DFT results

Q: What does GFN1-xTB (tight binding) give for β-silicon nitride (initial space group P63/m)?
A: The volume is 11 Å³/atom.
As measured, it has a volume of 10.39 Å³/atom (150 K, diffraction).

Q: What does r2SCAN meta-GGA give for InAlSb2 in P-4m2 (+2.4% uniaxial strain along [001])?
A: The volume is 32 Å³/atom.

Task: estimate the DFT-LDA result for Ge7Si in P-43m, cubic (biaxially strained by -0.8% in the (111) plane).
Answer: volume 21 Å³/atom

Q: What does DFT (PBE) give for In2AlAsSb2 in P3m1?
A: The volume is 32 Å³/atom.

Task: estimate the rev-vdW-DF2 result for Zr2NP in R-3m.
Answer: volume 15 Å³/atom

Q: What does DFT (PBEsol) give for CuLiS in P42/mmc, tetragonal?
A: The volume is 14 Å³/atom.

Q: What does r2SCAN meta-GGA give for tetragonal WO3 in P4/ncc (+1.2% biaxial strain in the (001) plane)?
A: The volume is 14 Å³/atom.
As measured, unstrained WO3 (P4/ncc) has a volume of 13.74 Å³/atom (diffraction).

Q: What does DFT (PBE) give for Cu2Fe9Tm in R-3m, rhombohedral?
A: The volume is 13 Å³/atom.